Formula, Symmetry, System, Functional, Remark, V/N [Å^3/atom], observed
AlFePRu, "Pmm2, no. 25", periodic 1/1 multilayer, HSE06 hybrid DFT, doubtful: the cell isn't fully relaxed, 13.6, -
Cu2Pt3, "R-3m, no. 166", -, EAM (force field), -, 13.7, -
SrZnPF, P4/nmm, -, HSE06 hybrid DFT, -, 18.4, volume = 18.31 Å³/atom (diffraction)
Ti3Si, Pmmn, -, DFT (PBEsol), -, 15.1, -
GeRu2, "Pnma, no. 62", -, DFT (PBEsol), -, 13.6, -
α-Ti, -, -, PET-MAD-S 1.6 (machine-learned potential), -, 17.4, volume = 17.64 Å³/atom (diffraction)
Ti2GaC MAX phase, P63/mmc, -, SevenNet-0 (machine-learned potential), -, 13.8, -
CoMoTiW, "Imm2, no. 44", -, r2SCAN meta-GGA, -, 14.8, -
fluorite-type Al2Cu, -, -, DFT (PBEsol), -, 15.7, Al2Cu (I4/mcm): volume = 14.96 Å³/atom (diffraction)
InK2O4Sc, "P-3m1, no. 164", periodic 1/1 multilayer, HSE06 hybrid DFT, -, 14.1, -
Bi2O3, "P-3m1, no. 164", -, BLYP, -, 16.7, Bi2O3 (P-421c): volume = 16.91 Å³/atom (diffraction)
TiNbFe3Pt3, Pmm2, 1 + 1 superlattice, DFT (PBEsol), -, 13.6, -